double perovskite barium nickel tungstate (+2.25% shear strain between [110] and [001]) was studied in MACE-MPA-0 (machine-learned potential), where its energy relative to the unstrained structure equals 1.791 meV per atom and its shear stress equals 1.849 GPa.
SnSi3 in P-4m2 (+2% biaxial strain in the (110) plane, other dimensions held) was studied in GFN1-xTB (tight binding), where its energy relative to the unstrained structure equals 10.18 meV per atom and its mean in-plane stress (negative in compression) equals 3.202 GPa.
the sodium cobalt gallium oxide Na$_2$CoGaO$_4$ in C2/m, no. 12 (+2.4% uniaxial strain along [010]) was studied in r2SCAN, where its minimum optical phonon frequency ω$_{min}$ at the Γ point (imaginary modes negative) equals 181.3 cm-1.
the manganese zirconium oxide MnZrO$_3$ in R3c, no. 161 (-1% biaxial strain in the (0001) plane) was studied in rigid-ion Morse (force field), where its energy relative to the unstrained structure equals 2.069 meV per atom and its mean in-plane stress (negative in compression) equals -2.696 GPa.
LiCuIBr in P3m1, no. 156 was studied in optB88-vdW, where its G$_{Hill}$ equals 7.88 GPa, its Young's modulus (Voigt–Reuss–Hill average) equals 21.50 GPa, its elastic constant C$_{11}$ equals 41.54 GPa, its elastic constant C$_{12}$ equals 25.09 GPa and its elastic constant C$_{13}$ equals 17.70 GPa.
Within HSE06@PBE, Ge$_2$Si in P3m1, no. 156 (-1.5% uniaxial strain along [11-20]) is found to have a calculated lowest direct band-gap energy E$_{dir}$ of 1.131 eV.
ordered In$_{0.8}$Al$_{0.2}$P in R3m, no. 160 (-2% uniaxial strain along [0001]) was studied in PBEsol, where its strain averaged over the two transverse directions equals 0.486 %.
Within PBE, the tantalum titanium palladium silicide TaTiPd$_2$Si$_4$ in Pm, no. 6 (at 2.5 GPa) is found to have a calculated electronic band gap of 0.00 eV.
Within PBE, HfNbAlC in P63mc is found to have a calculated electronic band gap of 0.00 eV.
the sodium platinum chromium fluoride Na$_2$PtCrF$_7$ in Cc, no. 9 was studied in r2SCAN, where its total magnetic moment per atom equals 0.18 μB/atom.
cubic perovskite potassium lead tribromide was studied in PBEsol, where its V/N equals 40.3 Å³ per atom.
Within PET-OMat-S (machine-learned potential), ordered ZrGe$_{0.5}$Si$_{0.5}$O$_4$ in I$\bar{4}$, no. 82 (+0.8% uniaxial strain along [100]) is found to have an energy relative to the unstrained structure of 0.554 meV per atom and a uniaxial normal stress (compression negative) of 2.174 GPa.
Within r2SCAN, a sheet of MoReSe4 (+1.6% uniaxial strain in its plane, at right angles to a shortest lattice vector, other dimensions held) is found to have a DOS near E$_F$ (about ±0.2 eV) of 0.481 states/eV per atom.
Within r2SCAN, LuScO$_3$ (lutetium scandate) in I4/mcm, no. 140 (on the lattice of BiScO3) is found to have a calculated lowest direct band-gap energy E$_{dir}$ of 3.048 eV.
Within HSE06@PBE, HfZr2GeO8 in I-4 (+1% biaxial strain in the (001) plane) is found to have a calculated lowest direct band-gap energy E$_{dir}$ of 6.228 eV.
simple cubic antimony was studied in SCAN, where its V/N equals 29.2 Å³ per atom. Measurements on it find a volume of 31.55 Å³/atom (diffraction).
Within PBE, the chromium tin nitride Cr$_3$SnN in R$\bar{3}$m, no. 166 (-1% biaxial strain in the (11-20) plane) is found to have a unit-cell parameter c of 6.796 Å, a mass per unit volume of 7.835 g/cc, an average nearest-neighbor distance of 2.129 Å, a smallest first-neighbour distance of chromium of 1.959 Å, a longest center-to-vertex distance in the Cr coordination polyhedron of 1.976 Å and a strain perpendicular to the (11$\bar{2}$0) plane of 0.707 %.
ordered AlTe$_{0.5}$Se$_{0.375}$S$_{0.125}$ in P3m1, no. 156 (-1.2% biaxial strain in the (0001) plane) was studied in PBE+D3(BJ), where its hole effective mass m$_h$* harmonically averaged over directions equals 0.333 m0, its energy relative to the unstrained structure equals 2.648 meV per atom and its mean in-plane stress (negative in compression) equals -1.237 GPa.
Within HSEsol, ordered Sn$_{0.75}$Si$_{0.25}$O$_2$ in Pmm2, no. 25 is found to have a calculated electronic band gap of 3.00 eV.
Within PBE, Ga$_6$Sb$_5$Bi in P$\bar{4}$m2, no. 115 is found to have an elastic constant C$_{44}$ of 33.74 GPa.
the iron carbide Fe$_4$C in Pm$\bar{3}$m, no. 221 (no spin) was studied in LDA (remark: doubtful), where its DOS near E$_F$ (about ±0.4 eV) equals 1.863 states/eV per atom and its energy relative to the ferromagnetically initialized state equals 151.5 meV per Fe atom.
Within PBE, ordered Mg$_{0.25}$Cd$_{0.5}$Zn$_{0.25}$Te in Cm, no. 8 is found to have a length of lattice vector a of 15.19 Å, a unit-cell parameter b of 4.578 Å, a unit-cell parameter c of 7.955 Å, a mass per unit volume of 5.027 g/cc, an average nearest-neighbor distance of 2.762 Å and a lattice parameter β (conventional cell) of 99.93 degrees.
Within PBE, 3C-SiC in F-43m (at 2 GPa) is found to have a calculated electronic band gap of 1.36 eV. When SiC (3C, F-43m) at ambient pressure is measured, the band gap is 2.2 eV (298 K).
SrSeS in Cc was studied in LDA, where its minimum optical phonon frequency ω$_{min}$ at the Γ point (imaginary modes negative) equals 67.59 cm-1.